Computed values

Crystal, Symmetry, System, Functional, Remark, Result, measured
hexagonal tantalum diboride, -, -, r2SCAN+rVV10, -, isotropic shear modulus 209 GPa; isotropic Young's modulus 516 GPa; isotropic Poisson's ratio 0.232; elastic constant C11 631 GPa; elastic constant C12 148 GPa; elastic constant C13 220 GPa, "shear modulus 228 GPa (powder), Young's modulus 550 GPa"
CdCl2, R-3m, on the r2SCAN+rVV10 structure, RPA, -, cohesive energy 2.43 eV per atom, cohesive energy 2.57 eV per atom (heats of formation)
cubic Laves phase HfMo2, -, -, revPBE+D3, -, formation energy -0.11 eV/atom, "formation enthalpy -19.2 kJ/mol (powder, high-temperature direct synthesis calorimetry)"
Tl2Hg3Se4, C2/c, -, HSE06+D3, -, formation energy -0.33 eV/atom, -
magnesium thiogallate, "C2/c, #15", -, revPBE, -, static dielectric constant 10.3, -
manganese bismuth telluride, "R-3m, #166", -, B3LYP, it relaxed far from the starting structure, lattice constant a 4.427 Å; lattice constant c 54.982 Å, "a = 4.334, c = 40.91 Å (diffraction)"
B19 TiPt, -, -, r2SCAN+D4, -, spin moment of Ti 0.33 μB, -
antifluorite diberyllium boride, -, -, revPBE+D3, -, bulk modulus 161 GPa, "bulk modulus 152 GPa (ceramic, contains BeO and BeB2 impurities, some porosity)"
MgAl2O4 spinel, Fd-3m, -, rev-vdW-DF2, -, bulk modulus 187 GPa, "bulk modulus 190.8 GPa (cubic spinel, 300 K, high-pressure synchrotron powder XRD)"
chalcopyrite CuGaS2, I-42d, -, "PET-OMAD, Reuss's bound at 300 K, on a structure that the potential relaxed and DFT didn't", -, bulk modulus 78 GPa, bulk modulus 94 GPa (chalcopyrite)
cubic BZO, "Pm-3m, #221", -, HSE06+D3, without LO-TO splitting, highest zone-center phonon 526 cm-1, "highest zone-centre phonon 516 cm⁻¹ (cubic perovskite, single crystal, infrared reflectivity with Kramers-Kronig analysis)"
Ni2HfGa, Fm-3m, -, "HSE06, corrected for spin-orbit coupling", -, formation energy -0.58 eV/atom, -
indium(III) arsenide, -, -, HSE06+D3, -, Debye temperature 256 K, Debye temperature 262 K
rhombohedral antimony tritelluride, -, -, PBE+D3, -, formation energy -0.12 eV/atom, "formation enthalpy -56.5 kJ/mol (rhombohedral, 298 K)"
Ba4Ru3O10, Cmce, -, vdW-DF-cx, -, bulk modulus 112 GPa, bulk modulus 113.3 GPa (X-ray diffraction to 5.4 GPa)
Er211, "Pnma, #62", -, RPBE, 4f moments left out, spin moment of Cu 0.55 μB, -
aluminum antimonide, -, -, optB88-vdW, -, longitudinal speed of sound 4.65 km/s; transverse speed of sound 2.68 km/s; Debye temperature 283 K, "longitudinal speed of sound 4.85 km/s (298 K), transverse speed of sound 2.84 km/s, Debye temperature 292 K (referred to 0 K)"
hexagonal CrH, P63/mmc, -, PBE, -, lattice constant a 2.674 Å; lattice constant c 4.344 Å, a = 2.727 Å (hcp)
SiB6, Pm-3m, -, HSE06+D3, D3 may have made this false, formation energy 0.49 eV/atom, SiB6 (phase not stated): formation enthalpy -122 kJ/mol
KEuPSe4, "P21/m, #11", -, r2SCAN+rVV10, -, volume 28.4 Å³/atom, "volume 29.30 Å³/atom (173 K, diffraction)"
CsCl-type CsBr, Pm-3m, -, r2SCANh, -, TO phonon at Γ 69.4 cm⁻¹, "zone-centre TO phonon 76 cm⁻¹ (CsCl structure, 80 K, inelastic neutron scattering)"
chalcopyrite lithium gallium telluride, -, -, r2SCANh, -, calculated least direct gap 2.72 eV, band gap 2.31 eV (chalcopyrite)
Sr2(VO)3(SeO3)5, "Pnma, #62", -, r2SCAN+U, -, formation energy -1.85 eV/atom, -
bismuth thiophosphate, "Ibca, #73", -, SCAN, -, lattice constant a 11.234 Å; lattice constant b 10.620 Å; lattice constant c 19.798 Å, "a = 10.601, b = 11.112, c = 19.661 Å (diffraction, on the paper's own axes)"